{"formula": "triclinic Au2F5", "sg": "P-1", "xc": "HSE06", "calculated least direct gap [eV]": 1.77, "calculated band gap with spin-orbit coupling [eV]": 1.58}
{"formula": "tetragonal perovskite strontium tantalum oxynitride", "xc": "HSE06", "calculated least direct gap [eV]": 2.05, "calculated band gap with spin-orbit coupling [eV]": 1.93, "calculated least direct gap with spin-orbit coupling [eV]": 1.93, "measured": "band gap 2.1 eV, band gap 2.1 eV (tetragonal perovskite, powder, diffuse reflectance)"}
{"formula": "monoclinic HfSn(PO4)2", "sg": "C2/m", "xc": "HSE06", "calculated least direct gap [eV]": 5.17, "calculated band gap with spin-orbit coupling [eV]": 5.06, "calculated least direct gap with spin-orbit coupling [eV]": 5.10}
{"formula": "monoclinic KCaSiO3(OH)", "sg": "P2_1", "xc": "r2SCAN", "calculated least direct gap [eV]": 5.04}